Simulation summary

trigonal CdFe$_{2}$S$_{4}$ in P$\bar{3}$m1 / r2SCAN+rVV10 / density: 4.00 g/cm³ / energy above competing phases: 116 meV/atom / cohesive energy: 3.86 eV/atom
orthorhombic Na$_{2}$MnN$_{2}$ in Ibam / DFT-PBEsol / largest atomic moment: 0.72 μB / magnetisation: 0.00 T / size of the spin polarisation at Fermi level: 0.00 % / lead of parallel spins over the best other order: -20 meV per magnetic atom
tetragonal MoMnC in P4/mmm / DFT-r2SCAN / magnetic moment: 0.0 μB/atom
rhombohedral gallium(III) chloride (GaCl$_{3}$) in R$\bar{3}$c / DFT-r2SCAN / volume: 21 Å³/atom [measured: GaCl3 (C2/m): volume 29.31 Å³/atom (diffraction)]
tetragonal Ti$_{8}$VCo in P4/m / DFT-r2SCAN / bulk modulus: 118 GPa
trigonal MnCo$_{3}$GaAl in P3m1 / DFT-r2SCAN / magnetic moment: 0.0 μB/atom
monoclinic Na(H$_{2}$S)(SeH) in C2/m / r2SCAN+rVV10 / magnetic moment: 0.0 μB/atom
tetragonal LaBiOSeS in P4/nmm / vdW-DF3-opt2 / volume: 24 Å³/atom
triclinic Ag$_{4}$ZnS$_{3}$ in P1 / r2SCAN+rVV10 / density: 6.29 g/cm³ / energy above competing phases: 34 meV/atom / cohesive energy: 3.24 eV/atom
Ag5S3 in Cmcm / r2SCAN+rVV10 / magnetic moment: 0.0 μB/atom
trigonal bismuth uranate (Bi$_{2}$UO$_{6}$) in P$\bar{3}$m1 / r2SCANh / computed band gap: 2.5 eV
tetragonal GaNbTe$_{3}$ in P4/nmm / r2SCAN+rVV10 (remark: the magnetic order is undecided) / magnetic moment: 0.1 μB/atom
hexagonal Cs$_{3}$Ba$_{2}$Be$_{3}$F$_{13}$ in P6$_{3}$/m / DFT-HSE06 / computed band gap: 7.8 eV
trigonal Bi$_{4}$Sn$_{2}$Te$_{9}$ in P$\bar{3}$m1, without spin polarization / r2SCAN+rVV10 / formation energy: -0.3 eV/atom
rhombohedral Rb$_{3}$BaNi$_{2}$Ir$_{2}$O$_{12}$ in R3m / DFT-r2SCAN / bulk modulus: 92 GPa
hexagonal YNbCo in P$\bar{6}$2m / DFT-r2SCAN / largest atomic moment: 0.92 μB / magnetisation: 0.03 T / size of the spin polarisation at Fermi level: 13 %
Mn4C in Pm-3m / DFT-r2SCAN / largest atomic moment: 4.33 μB / magnetisation: 1.00 T / size of the spin polarisation at Fermi level: 22 % / lead of parallel spins over the best other order: -228 meV per magnetic atom
trigonal Ni$_{2}$Sb$_{2}$Te$_{5}$ in P$\bar{3}$m1 / r2SCAN+rVV10 / formation energy: -0.2 eV/atom
Fe5AlB2 in I4/mcm / DFT-r2SCAN / magnetic moment: 1.4 μB/atom
FeNiGe in Cmcm, (011) surface / DFT-r2SCAN / work function: 4.6 eV
Ga2HfO3 in P21/c / DFT-r2SCAN / computed band gap: 0.0 eV
monoclinic Li$_{5}$Mn$_{2}$P$_{3}$O$_{6}$ in P2 / DFT-HSE06 / magnetic moment: 0.0 μB/atom
hexagonal GdFe$_{3}$B$_{2}$ in P6/mmm / DFT-r2SCAN / shear modulus: 79 GPa / Young's modulus: 205 GPa
Sc3Ge2 in I4/mcm / DFT-r2SCAN / formation energy: -0.9 eV/atom